Computed values

Crystal & Space group & Case & lab value & Method & Cell volume per atom [A^3/atom] \\
\hline
TaSi4C5 & R3m & - & - & GFN1-xTB (tight binding) & 11.8 \\
cinnabar-type HgTe & - & under uniaxial strain of -0.75% in the [1-100] direction & unstrained HgTe (F-43m): volume 34.01 Å³/atom (diffraction) & PBEsol & 29.8 \\